Calculated properties

* SrS2 (space group I4/mcm): r²SCAN+D3 frequency of the highest optical mode at q = 0 neglecting LO–TO splitting 491 cm-1, position of the strongest Raman peak 478 cm-1, scattering efficiency S of the strongest band at Raman shifts above 50 cm⁻¹ 1135.3 10⁻⁹ per cm and steradian, integrated intensity of the strongest Raman peak relative to the total above 50 cm⁻¹ (LO modes excluded) 64 %, combined scattering efficiency of all Raman peaks above 50 cm⁻¹ (longitudinal optical phonons omitted) 1777.7 10⁻⁹ per cm and steradian [expt.: SrS2 (C2/c): highest zone-centre phonon = 474 cm⁻¹ (nanostructure, Raman)]
* MgTa3H8 (space group Pm-3m): r2SCAN meta-GGA frequency of the highest optical mode at q = 0 neglecting LO–TO splitting 1378 cm-1, lowest optical phonon frequency 58 cm-1, H vibrational wavenumber (in phase with its own images) 1217 cm-1
* Ba2CaWO6 (space group R-3): r2SCAN meta-GGA frequency of the highest optical mode at q = 0 neglecting LO–TO splitting 830 cm-1, position of the strongest Raman peak between 700 and 1400 cm⁻¹ 830 cm-1, Raman scattering efficiency of the strongest peak in the 700–1400 cm⁻¹ range 142.6 10⁻⁹ per cm and steradian, Raman efficiency summed over all non-longitudinal modes between 700 and 1400 cm⁻¹ 142.6 10⁻⁹ per cm and steradian, integrated intensity of the strongest Raman peak between 700 and 1400 cm⁻¹ relative to the whole spectrum 28 % [expt.: Ba2CaWO6 (I4/m): highest zone-centre phonon = 834 cm⁻¹ (powder, Raman)]
* wolframite InTaO4 (space group P2/c): r2SCAN meta-GGA frequency of the highest optical mode at q = 0 neglecting LO–TO splitting 821 cm-1, position of the strongest Raman peak between 120 and 400 cm⁻¹ 361 cm-1, Raman scattering efficiency of the strongest peak in the 120–400 cm⁻¹ range 94.4 10⁻⁹ per cm and steradian, Raman efficiency summed over all non-longitudinal modes between 120 and 400 cm⁻¹ 270.8 10⁻⁹ per cm and steradian, integrated intensity of the strongest Raman peak between 120 and 400 cm⁻¹ relative to the whole spectrum 15 % [expt.: highest zone-centre phonon = 829 cm⁻¹ (powder, Raman scattering)]